Computed values

uranium copper silicide (UCu2Si2) [P4/nmm, no. 129], under biaxial strain of +2% in the (100) plane by DFT-PBEsol => volume 15.5 Å³/atom; vs observed: unstrained UCu2Si2 (I4/mmm): volume = 15.75 Å³/atom (diffraction)
Zr6IrSb2 [P-62m] by MACE-MPA-0 (machine-learned potential) => volume 21.7 Å³/atom
cesium titanium selenide (CsTiSe2) [C2/c, no. 15], under biaxial strain of -3% in the (100) plane by DFT-r2SCAN => volume 34.9 Å³/atom
Hf2Sn3S6Se4 [P3m1, no. 156], under 2 GPa by r2SCAN+D3(BJ) => volume 22.6 Å³/atom
zirconium chromium antimonide (Zr6CrSb2) [P-62m, no. 189] by DFT-PBEsol => volume 20.8 Å³/atom
In3GaN2As2 [Pmm2, no. 25] by PET-MAD-S 1.6 (machine-learned potential) => volume 20.1 Å³/atom
manganese diboride [P6/mmm, no. 191] by WC => volume 7.5 Å³/atom; vs observed: volume = 7.93 Å³/atom (diffraction)
sodium mercury phosphide (Na4HgP2) [R-3m, no. 166] by PET-OMAD-S (machine-learned potential) => volume 25.9 Å³/atom; vs observed: volume = 26.32 Å³/atom (diffraction)
Zr6C2O [P4_2/mnm, no. 136] by DFT-r2SCAN => volume 16.7 Å³/atom
yttrium nitride (Y4N3) [R-3m, no. 166], under 8 GPa by PET-OMat-S (machine-learned potential) => volume 16.3 Å³/atom
ordered SnTe0.25S1.75 [P3m1, no. 156], under biaxial strain of +1.5% in the (0001) plane by DFT (LDA) => volume 23.0 Å³/atom
rubidium chromium vanadium chloride (RbCrVCl6) [P-31c, no. 163], under biaxial strain of +0.5% in the (0001) plane by DFT-r2SCAN => volume 28.2 Å³/atom
lead tin cadmium telluride (Pb3SnCd2Te6) [P-3m1, no. 164], P-3m1 atomic arrangement with 17% mixed pairs by DFT-r2SCAN => volume 32.1 Å³/atom
uranium rhenium boride (UReB3) [P6_3/mmc, no. 194], under biaxial strain of +3.6% in the (0001) plane by SevenNet-l3i5 (machine-learned potential) => volume 12.0 Å³/atom; vs observed: unstrained UReB3 (P63/mmc): volume = 11.40 Å³/atom (diffraction)
Mn-Pt-Ru-Sn compound MnPtRuSn [F-43m, no. 216], under 4 GPa by PET-OMat-S (machine-learned potential) => volume 15.6 Å³/atom
Cr-Fe-Pd compound CrFe5Pd [R3m, no. 160] by DFT-PBEsol => volume 11.3 Å³/atom
cesium rubidium palladium hydride (CsRbPdH4) [I-4m2, no. 119] by PET-OMat-S (machine-learned potential) => volume 23.6 Å³/atom
Mo-Pt compound MoPt2 [Immm, no. 71], under biaxial strain of +2% in the (010) plane by MS-PBEl => volume 15.2 Å³/atom; vs observed: unstrained MoPt2 (Immm): volume = 14.77 Å³/atom (diffraction)
SnPt2SSe5 [P3m1, no. 156], under biaxial strain of -3.6% in the (0001) plane by rev-vdW-DF2 => volume 21.9 Å³/atom
B2 VRu [Pm-3m], -1.2% uniaxial strain along [111] by DFT-HSE06 => volume 13.1 Å³/atom; vs observed: unstrained VRu (Pm-3m): volume = 13.50 Å³/atom (diffraction)
tantalum tungsten boride (Ta2WB6) [R-3m, no. 166], under uniaxial strain of +2% in the [11-20] direction by DFT-PBEsol => volume 9.0 Å³/atom
GeSeTe [P3m1] by r2SCAN+rVV10 => volume 24.1 Å³/atom
niobium silicide (Nb3Si2) [P4/mbm, no. 127] by DFT-HSE06 => volume 15.7 Å³/atom
CdZn4O5 [Immm], +3% uniaxial strain along [010] by SevenNet-l3i5 (machine-learned potential) => volume 11.0 Å³/atom
Zn3Al2S5Se [R3, no. 146] by DFT-HSE06 => volume 21.5 Å³/atom
silver bromide (AgBr3) [R-3m, no. 166] by DFT-PBEsol => volume 30.1 Å³/atom
palladium copper germanide (PdCu6Ge) [P-6m2, no. 187] by DFT-PBEsol => volume 12.2 Å³/atom
hafnium ruthenium germanide (HfRuGe) [Pnma, no. 62], under biaxial strain of -1% in the (100) plane by SevenNet-l3i5 (machine-learned potential) => volume 16.7 Å³/atom
Ni-Ag compound Ni2Ag3 [I4/mmm, no. 139] by EAM (force field) => volume 15.0 Å³/atom
lithium aluminum selenide [I-42d, no. 122] by DFT-HSE06 => volume 23.1 Å³/atom
ordered SrTe0.25Se0.75 [P4/mmm, no. 123] by DFT-PBEsol => volume 31.5 Å³/atom
Tl6OSe2 [P-3m1, no. 164] by DFT-PBEsol => volume 26.2 Å³/atom